## SnSSe, atomically thin sheet
optB88-vdW results
remark: doubtful
EA: 5.6 eV

## LaRh3B (space group Pm-3m), at 4 GPa
PET-OMat-S (machine-learned potential) results
volume per atom: 15 Å^3/atom
experiment: LaRh3B (Pm-3m) at ambient pressure: volume = 15.42 Å³/atom (diffraction)

## AlSc2Y2N5 (space group R3m)
PET-OMAD-S (machine-learned potential) results
elastic stiffness constant C44: 124.3 GPa
Poisson's ratio (Hill): 0.231
longitudinal wave velocity of the polycrystalline aggregate: 8.298 km s⁻¹
shear sound speed (polycrystalline): 4.909 km s⁻¹
θ_D^el: 711.0 K

## ilmenite NbLiO3, biaxial ε_∥ = -1.2%, (10-10) plane
PET-OMAD-S (machine-learned potential) results
strain-induced change in total energy: 1.367 meV per atom
average in-plane normal stress (+ tensile, − compressive): -1.681 GPa

## Mn2BaSb2 (space group I4/mmm)
GGA-PBEsol results
remark: not the ground state
volume per atom: 25 Å^3/atom

## Mg3As2 (space group Pn-3m)
GGA-PBE results
remark: without LO-TO splitting
ω_max(Γ): 349 cm⁻¹

## Zn3HgS4 (space group P3m1)
GGA-PBE results
lowest zone-centre optic mode frequency (negative when imaginary): 30.28 cm⁻¹

## CdSnO2 (space group P4mm)
SCAN results
directionally averaged hole effective mass (harmonic mean): 0.704 m_0